First-principles data

## chalcopyrite ZnSnP₂
NEVPT2 results
Co²⁺ ⁴A_2 → ⁴T_1(F) transition energy: 1.114 eV
Co²⁺ ⁴A_2 → ⁴T_1(P) transition energy: 2.47 eV

## zirconium aluminum nitride (Zr₅Al₃N) (P6₃/mcm, No. 193), carbon interstitial (Cᵢ)
r2SCAN meta-GGA results
interstitial carbon binding energy: 0.22 eV
relaxation volume of one C interstitial: 3.8 Å^3
Δμ_tot of the cell upon incorporation of a single C atom: 0.00 μ_B

## MnPt₂Al₄ intermetallic (R-3m, No. 166)
r2SCAN meta-GGA results
calculated energy gap: 0.00 eV

## Zr2Co17 (P63/mmc), (10-10) surface
r2SCAN meta-GGA results
surface energy per unit area: 2.32 J/m²

## Ba₃YMg₈(PO₄)₈ (P-3, No. 147)
r²SCAN0 results
calculated energy gap: 1.23 eV

## yttrium carbide (Y₂C) (R-3m, No. 166), (0001) slab
DFT-LDA results
WF: 3.91 eV
observed: Y2C (R-3m): work function = 2.9 eV (polycrystal, photoelectron spectroscopy)

## Te2Se (P63mc)
r²SCAN+D4 results
atomic volume: 30.7 Å³/atom

## Zr₇Pd₁₆TlGa₈ intermetallic (Fm-3m, No. 225)
r2SCAN meta-GGA results
density: 9.73 g/cm³
energy above the lowest-energy combination of other phases: 83 meV/atom
atomization energy per atom: 4.74 eV atom⁻¹
DOS at the Fermi level: 0.60 per eV per atom

## Fe₃Pd₅ intermetallic (Cmmm, No. 65)
r2SCAN meta-GGA results
mean energy for a set of vacant lattice sites: 1.34 eV

## cadmium zinc titanium oxide (CdZn₁₅Ti₁₆O₄₈) (R3, No. 146)
r²SCANh results
formation energy: -2.65 eV atom⁻¹

## K7Ca8Bi8ZnCl48 (P1)
HSEsol results
remark: the magnetic order is undecided
total magnetic moment per atom: 0.01 μ_B/atom

## cadmium zinc sulfide (CdZn₄S₅) (I-4, No. 82)
r2SCAN meta-GGA results
formation energy: -0.94 eV atom⁻¹

## rhombohedral BaTiO₃, (12-32) slab
r2SCAN meta-GGA results
surface energy per unit area: 1.06 J/m²

## Sc₄NiRh₃ intermetallic (P4/mmm, No. 123)
r2SCAN meta-GGA results
density: 6.96 g/cm³
energy above the lowest-energy combination of other phases: 7 meV/atom
atomization energy per atom: 5.55 eV atom⁻¹
DOS at the Fermi level: 0.48 per eV per atom

## NdAg₆Zn₆ intermetallic (Immm, No. 71)
r2SCAN meta-GGA results
formation energy: -0.18 eV atom⁻¹

## Y₂Bi₂As₂Se₃ (P-3m1, No. 164)
r²SCAN+D4 results
formation energy: -1.01 eV atom⁻¹

## lanthanum bismuth oxide (LaBiO₃) (R3c, No. 161)
r2SCAN meta-GGA results
density: 7.68 g/cm³
energy above the lowest-energy combination of other phases: 83 meV/atom
atomization energy per atom: 5.40 eV atom⁻¹

## Tb₂CuAl intermetallic (P4/mmm, No. 123)
r2SCAN meta-GGA results
atomic volume: 22.1 Å³/atom

## ScMnPt₂ intermetallic (I4/mmm, No. 139)
r2SCAN meta-GGA results
atomic volume: 16.3 Å³/atom

## Cu16HgCd7Si8S32 (Cm), (100) surface
r2SCAN meta-GGA results
surface energy per unit area: 0.24 J/m²

## WRu₃ intermetallic (P-6m2, No. 187)
r2SCAN meta-GGA results
density: 14.31 g/cm³
energy above the lowest-energy combination of other phases: 131 meV/atom
atomization energy per atom: 6.63 eV atom⁻¹
DOS at the Fermi level: 0.98 per eV per atom

## Ba2Ca2P2O (I4/mmm)
r²SCAN+rVV10 results
atomic volume: 25.4 Å³/atom

## magnesium zinc selenide (MgZnSe₂) (Pmn2₁, No. 31), copper-on-zinc substitution (CuZn)
the study of a defect (r²SCAN+rVV10, against HSE06's band edges, with one trapped carrier's self-interaction removed) results
defect formation energy E_f (EF at midgap, most favorable chemical potentials): 0.26 eV
E_form (lowest-energy defect site, midgap EF, growth conditions favouring the defect): 0.26 eV

## Sr₂Sb₂O₇ (Imma, No. 74)
HSE06 hybrid DFT results
calculated smallest valence-to-conduction band separation at the same k-point: 3.67 eV
calculated band gap in the presence of spin-orbit coupling: 3.34 eV
observed: band gap = 4.3 eV (orthorhombic, powder, UV-vis diffuse reflectance)

## Mg2In6Sn (C2/m)
r²SCAN+rVV10 results
formation energy: -0.04 eV atom⁻¹

## HeCa3Al2O6 (I4/mmm)
r2SCAN meta-GGA results
formation energy: -2.91 eV atom⁻¹

## Ba₃Hg₃Bi₄ intermetallic (I-43d, No. 220)
r²SCAN+rVV10 results
elongation of the equilibrium crystal shape: 1
flatness of the equilibrium crystal shape: 1
weighted surface energy of the Wulff shape: 0.628 J/m²
energy of formation for a particle 5 nanometres in size: -0.579 eV atom⁻¹
sphericity of the Wulff shape: 0.98

## calcium scandium oxide (CaSc₂O₄) (Cmcm, No. 63)
r2SCAN meta-GGA results
modulus of elasticity in shear: 90 GPa
Young's modulus E: 228 GPa

## Sc₄Co₃Ru intermetallic (P4/mmm, No. 123), (111) slab
r2SCAN meta-GGA results
WF: 3.72 eV

## BiAl(BO₃)₂ (R-3, No. 148), (10-14) slab
r2SCAN meta-GGA results
E_vac − E_VBM: 6.74 eV

## gadolinium telluride (Gd₂Te₃) (P-4m2, No. 115)
r2SCAN meta-GGA results
bulk elastic modulus: 55 GPa

## potassium zinc arsenide (K₄ZnAs₂) (R-3m, No. 166)
HSE06 hybrid DFT results
calculated energy gap: 1.43 eV